Calculated properties

formula & space group & experimental value & theory & remark & result \\
\hline
Bi2 Br1 Gd1 I4 & P21/m & - & r2SCAN+rVV10 & the magnetic order is undecided & maximum on-site magnetic moment 7.01 Bohr magnetons; J_s 0.26 T; E(lowest non-FM order) − E(FM) 0.0 meV per magnetic atom \\
La1 Mo1 O6 Sr1 Ti1 & Pc & - & r2SCAN meta-GGA & - & maximum on-site magnetic moment 1.40 Bohr magnetons; J_s 0.00 T; E(lowest non-FM order) − E(FM) -88 meV per magnetic atom \\
Al1 Ba2 O6 Ru1 & P4/mmm & - & r2SCAN meta-GGA & - & maximum on-site magnetic moment 1.38 Bohr magnetons; J_s 0.00 T; E(lowest non-FM order) − E(FM) -132 meV per magnetic atom \\
Fe1 Rb1 Se2 & C2/c & ordered moment 2.66 μB (for Fe, moment perpendicular to chain) & r2SCAN meta-GGA & - & maximum on-site magnetic moment 3.36 Bohr magnetons; J_s 0.00 T; E(lowest non-FM order) − E(FM) -546 meV per magnetic atom \\
F6 Mn1 Na1 Ti1 & P-31c & - & r2SCAN meta-GGA & the magnetic order is undecided & maximum on-site magnetic moment 4.22 Bohr magnetons; J_s 0.00 T \\
F1 Fe3 O4 & C2/c & - & r2SCAN meta-GGA & - & maximum on-site magnetic moment 3.80 Bohr magnetons; J_s 0.00 T; E(lowest non-FM order) − E(FM) -325 meV per magnetic atom \\
Mn2 O6 Sb1 & P42/mnm & - & DFT (PBE) & - & maximum on-site magnetic moment 2.71 Bohr magnetons; J_s 0.00 T; Fermi-level spin polarization magnitude 0.0 %; E(lowest non-FM order) − E(FM) -7 meV per magnetic atom \\
B2 Mn2 W1 & P42/mnm & - & r2SCAN meta-GGA & - & maximum on-site magnetic moment 2.46 Bohr magnetons; J_s 1.00 T; Fermi-level spin polarization magnitude 5 %; E(lowest non-FM order) − E(FM) 61 meV per magnetic atom \\
As1 Mn4 Na1 Se3 & P1 & - & r2SCAN+rVV10 & - & maximum on-site magnetic moment 4.00 Bohr magnetons; J_s 0.00 T; E(lowest non-FM order) − E(FM) -445 meV per magnetic atom \\
MnCr3N4 & P-6m2 & - & DFT (PBE) & - & maximum on-site magnetic moment 1.04 Bohr magnetons; J_s 0.00 T; Fermi-level spin polarization magnitude 0.0 %; E(lowest non-FM order) − E(FM) -8 meV per magnetic atom \\
Cr3 Mn2 Rh1 & P4/mmm & - & r2SCAN meta-GGA & - & maximum on-site magnetic moment 3.69 Bohr magnetons; J_s 0.71 T; Fermi-level spin polarization magnitude 47 % \\
Hg2 Sm1 & P6/mmm & - & r2SCAN meta-GGA & 4f moments left out; the magnetic order is undecided & maximum on-site magnetic moment 0.12 Bohr magnetons; J_s 0.03 T; Fermi-level spin polarization magnitude 24 %; E(lowest non-FM order) − E(FM) 3.7 meV per magnetic atom \\
FeCr3S6 & R3 & - & r2SCAN meta-GGA & - & maximum on-site magnetic moment 3.40 Bohr magnetons; J_s 0.25 T; E(lowest non-FM order) − E(FM) -145 meV per magnetic atom \\
S1 Sb1 U1 & P4/nmm & - & r2SCAN meta-GGA & the magnetic order is undecided & maximum on-site magnetic moment 2.54 Bohr magnetons; J_s 0.44 T; Fermi-level spin polarization magnitude 73 %; E(lowest non-FM order) − E(FM) 1 meV per magnetic atom \\
Cr3 Mg2 O8 Sc1 & C2 & - & r2SCAN meta-GGA & - & maximum on-site magnetic moment 2.42 Bohr magnetons; J_s 0.00 T; E(lowest non-FM order) − E(FM) -27 meV per magnetic atom \\
Sr2Cr(BO3)2 & C2/m & - & r2SCAN+rVV10 & - & maximum on-site magnetic moment 3.03 Bohr magnetons; J_s 0.00 T; E(lowest non-FM order) − E(FM) -3.8 meV per magnetic atom \\
Fe3 Nb2 W2 & P6/mmm & - & r2SCAN meta-GGA & - & maximum on-site magnetic moment 2.34 Bohr magnetons; J_s 0.00 T; Fermi-level spin polarization magnitude 0.0 %; E(lowest non-FM order) − E(FM) -25 meV per magnetic atom \\
MnThI6 & R-3 & - & r2SCAN+U & - & maximum on-site magnetic moment 4.64 Bohr magnetons; J_s 0.00 T; E(lowest non-FM order) − E(FM) -1 meV per magnetic atom \\
Cu3 Hf4 La1 O12 & Im-3 & - & r2SCAN meta-GGA & the magnetic order is undecided & maximum on-site magnetic moment 0.49 Bohr magnetons; J_s 0.10 T; Fermi-level spin polarization magnitude 100 %; E(lowest non-FM order) − E(FM) 1 meV per magnetic atom \\
Co1 Fe4 Ir2 Ni1 & R-3m & - & r2SCAN meta-GGA & - & maximum on-site magnetic moment 3.26 Bohr magnetons; J_s 1.99 T; Fermi-level spin polarization magnitude 75 %; E(lowest non-FM order) − E(FM) 39 meV per magnetic atom \\
trevorite (diiron nickel tetraoxide) & - & ordered moment 4.73 μB (inverse spinel, for Fe, octahedral B site, neutron diffraction), saturation magnetisation 0.335 T & r2SCAN meta-GGA & - & maximum on-site magnetic moment 3.84 Bohr magnetons; J_s 0.00 T \\
Cr1 Mn4 Se5 & C2221 & - & r2SCAN meta-GGA & - & maximum on-site magnetic moment 4.37 Bohr magnetons; J_s 0.00 T; E(lowest non-FM order) − E(FM) -122 meV per magnetic atom \\
NiMnCl4 & P21212 & - & r2SCAN+U & - & maximum on-site magnetic moment 4.46 Bohr magnetons; J_s 0.00 T; E(lowest non-FM order) − E(FM) -40 meV per magnetic atom \\
Ga3 Ni1 U1 & I4mm & - & r2SCAN meta-GGA & - & maximum on-site magnetic moment 2.40 Bohr magnetons; J_s 0.00 T; Fermi-level spin polarization magnitude 0.0 %; E(lowest non-FM order) − E(FM) -39 meV per magnetic atom \\
K1 Mn3 O4 & I-4 & - & HSE06 hybrid DFT & - & maximum on-site magnetic moment 4.03 Bohr magnetons; J_s 0.43 T; E(lowest non-FM order) − E(FM) -97 meV per magnetic atom \\
Cu1 Fe3 Ti4 & Im-3m & - & r2SCAN meta-GGA & - & maximum on-site magnetic moment 1.85 Bohr magnetons; J_s 0.04 T; Fermi-level spin polarization magnitude 27 % \\
F6 Na1 Ni2 Rb1 & Amm2 & - & r2SCAN+rVV10 & - & maximum on-site magnetic moment 1.67 Bohr magnetons; J_s 0.00 T; E(lowest non-FM order) − E(FM) -118.3 meV per magnetic atom \\
Hf1 Mn2 & P63/mmc & - & r2SCAN meta-GGA & - & maximum on-site magnetic moment 3.19 Bohr magnetons; J_s 0.00 T; Fermi-level spin polarization magnitude 0.0 %; E(lowest non-FM order) − E(FM) -199 meV per magnetic atom \\
FeCoRuGe & F-43m & saturation moment per atom 1.25 μB (5 K, isothermal magnetisation) & DFT (PBE) & - & maximum on-site magnetic moment 2.93 Bohr magnetons; J_s 1.09 T; Fermi-level spin polarization magnitude 15 %; E(lowest non-FM order) − E(FM) 48 meV per magnetic atom \\
FeTeI & Pmmn & - & r2SCAN+rVV10 & - & maximum on-site magnetic moment 3.52 Bohr magnetons; J_s 0.00 T; Fermi-level spin polarization magnitude 0.0 %; E(lowest non-FM order) − E(FM) -140.5 meV per magnetic atom \\
LiMnO2 & P1 & LiMnO2 (Pmmn): ordered moment 3.69 μB (for Mn, at 11 K, by neutron diffraction, on a powder) & r2SCAN meta-GGA & - & maximum on-site magnetic moment 3.31 Bohr magnetons; J_s 0.26 T; E(lowest non-FM order) − E(FM) -22 meV per magnetic atom \\
B2 Fe1 Ni1 & Pmmn & - & r2SCAN meta-GGA & - & maximum on-site magnetic moment 1.82 Bohr magnetons; J_s 0.67 T; Fermi-level spin polarization magnitude 33 %; E(lowest non-FM order) − E(FM) 6 meV per magnetic atom \\